Calculated properties

Task: estimate the HSE06@PBE result for NbTaK2O6 (Fm-3m).
Answer: theoretical band gap 3.7 eV
Experimentally, KTa0.5Nb0.5O3 (alloy) has a band gap of 3.6 eV.

Q: What does HSE06@PBE give for cubic GeTe (Fm-3m)?
A: The theoretical band gap is 0.5 eV.
Experiment gives GeTe (R3m) an optical gap of 0.8 eV (crystalline, approximate absorption edge, probably Burstein-shifted above the true gap).

Q: What does r2SCAN meta-GGA give for GaInAsSb (P3m1) (+0.75% biaxial strain in the (0001) plane)?
A: The theoretical band gap is 0.0 eV.

Task: estimate the rev-vdW-DF2 result for Mo2SSe2Te (P3m1).
Answer: theoretical band gap 0.6 eV

Task: estimate the DFT (PBEsol) result for 14H-SiC (under biaxial strain of +2% in the (0001) plane).
Answer: theoretical band gap 1.6 eV
In experiments on unstrained SiC (4H, P63mc), the band gap is 3.27 eV (indirect).

Task: estimate the AM05 result for TaAgCs2S4 (Fddd) (-1.5% strain applied along the [100] axis).
Answer: theoretical band gap 2.6 eV

Task: estimate the DFT (PBEsol) result for ZnMn (Pm-3m) (fixed AgZn cell).
Answer: theoretical band gap 0.0 eV

Q: What does HSE06@PBE give for Ge3Si3N8 (P-6) (under biaxial strain of +2% in the (0001) plane)?
A: The theoretical band gap is 4.3 eV.

Task: estimate the HSE06@PBE result for ZnMgSSe (R3m).
Answer: theoretical band gap 3.0 eV

Task: estimate the WC result for InAl3P4 (P-43m) (under biaxial strain of +1% in the (001) plane).
Answer: theoretical band gap 1.5 eV

Q: What does SCAN give for Ti2IrPtSi4 (Pm)?
A: The theoretical band gap is 0.0 eV.

Q: What does HSE06@PBE give for willemite-II Si3N4?
A: The theoretical band gap is 5.6 eV.
As measured, Si3N4 (amorphous) has a band gap of 5.0 eV (approximate value).

Task: estimate the RPBE result for ZrHf5N6 (P-6m2).
Answer: theoretical band gap 0.0 eV

Task: estimate the vdW-DF2 result for SnAl2CdO6 (P-3m1).
Answer: theoretical band gap 0.0 eV

Q: What does HSE06 hybrid DFT give for TiHfPb2O6 (Fm-3m)?
A: The theoretical band gap is 3.9 eV.

Q: What does HSE06@PBE give for rock-salt SrTe (Fm-3m) (under biaxial strain of -1.6% in the (001) plane)?
A: The theoretical band gap is 2.3 eV.
In experiments on unstrained SrTe (Fm-3m), the smallest direct gap is 3.6 eV (optical spectroscopy).

Task: estimate the PBE+D3 result for BiI3 (P-31m).
Answer: theoretical band gap 2.2 eV
Measurements on BiI3 (R-3) find a band gap of 1.73 eV.

Q: What does HSE06 hybrid DFT give for ZrHfO4 (I-4m2)?
A: The theoretical band gap is 5.7 eV.

Q: What does DFT (PBE) give for ZnMgO2 (Pmn2_1) (under biaxial strain of -0.8% in the (001) plane)?
A: The theoretical band gap is 1.8 eV.
Experimentally, ZnMgO2 (alloy, P63mc) has a band gap of 4.5 eV (film).

Task: estimate the r2SCAN meta-GGA result for PtNiSi4 (R-3m) (at 2.5 GPa).
Answer: theoretical band gap 0.0 eV

Q: What does GW (G0W0@PBE) give for GaYN2 (R-3m)?
A: The theoretical band gap is 2.3 eV.

Task: estimate the HSE06@PBE result for Na2AuP (Cmcm) (+1% uniaxial strain along [001], other dimensions held).
Answer: theoretical band gap 0.8 eV

Q: What does HSE06@PBE give for KAs4O6I (P6/mmm)?
A: The theoretical band gap is 3.4 eV.

Q: What does DFT (PBE) give for cubic perovskite KNiF3 (Pm-3m)?
A: The theoretical band gap is 1.5 eV.
Experiment gives KNiF3 (Pm-3m) a band gap of 6.2 eV (cubic perovskite, approximate value).

Task: estimate the HSEsol result for a free-standing 2D crystal of CrBr3.
Answer: theoretical band gap 3.2 eV

Q: What does PBE+D3(BJ) give for MoWS2Te2 (P3m1) (remark: doubtful: the gap is so narrow that the bands may be crossed or inverted)?
A: The theoretical band gap is 0.1 eV.

Task: estimate the DFT-LDA result for HfSSe (R3m) (+2% axial strain along [1-100] at fixed cross-section).
Answer: theoretical band gap 0.2 eV

Task: estimate the r2SCAN meta-GGA result for AlGaPSb (R3m) (under biaxial strain of -3% in the (10-10) plane).
Answer: theoretical band gap 0.3 eV

Q: What does HSE06@PBE give for Hf2N2S (P6_3/mmc)?
A: The theoretical band gap is 1.9 eV.

Task: estimate the GLLB-SC result for lime (CaO).
Answer: theoretical band gap 7.3 eV
In the lab, CaO (Fm-3m) shows a band gap of 6.9 eV (rocksalt).

Task: estimate the DFT-LDA result for pyrochlore Ti2Lu2O7.
Answer: theoretical band gap 2.5 eV

Q: What does r2SCAN+rVV10 give for ZnHgSTe (R3m) (+1.5% strain applied along the [11-20] axis)?
A: The theoretical band gap is 0.0 eV.